First-principles data

According to DFT-PBEsol, the strontium platinum oxide Sr₄PtO₆ (space group R-3c, No. 167) (ε_[1-100] = -2%, uniaxial) (remark: doubtful) has a mean electron mass of 2.11 electron masses.
At the PBE+rVV10L level, the yttrium gallium indium nitride YGaInN₃ (space group P3m1, No. 156) (cell parameters taken from YScInN₃) shows a mean electron mass of 0.11 electron masses.
At the DFT-PBE level, Li2TaNbO6 (space group R-3) (+1.5% biaxial strain in the (0001) plane) shows a mean electron mass of 0.61 electron masses.
At the r2SCAN+rVV10 level, HfSiO4 (space group P-6m2) (-4.5% biaxial strain in the (0001) plane) shows a mean electron mass of 0.71 electron masses.
According to RPBE, GeSi₃O₈ (space group C2, No. 5) has a mean electron mass of 0.86 electron masses.
According to DFT-PBEsol, HfGe₂SiO₈ (space group Pm, No. 6) has a mean electron mass of 0.40 electron masses.
At the LAK level, BeCdSi₂P₄ (space group I-4, No. 82) (4 GPa) (remark: doubtful) shows a mean electron mass of 0.95 electron masses.
At the PBE+D4 level, AlInGa₄P₄As₂ (space group Cm, No. 8) ((100) plane strained biaxially by -2%) (remark: doubtful) shows a mean electron mass of 0.28 electron masses.
At the TASK level, SrCN2 (space group R-3m) (on the lattice of CaCN2) shows a mean electron mass of 0.70 electron masses.
According to PBE+U, cubic SrTiO3 (space group Pm-3m) has a mean electron mass of 0.66 electron masses. Experiment gives it an electron mass of 1.5 mₑ (a cyclotron mass, at a low temperature, by quantum oscillations, on electron-doped single crystals).
At the DFT-PBEsol level, a sheet of WMoSe4 (+2% biaxial strain in its plane) shows a mean electron mass of 0.39 electron masses.
At the DFT-PBEsol level, the lanthanum scandium aluminum oxide LaScAl₂O₆ (space group I-42m, No. 121) shows a mean electron mass of 1.30 electron masses.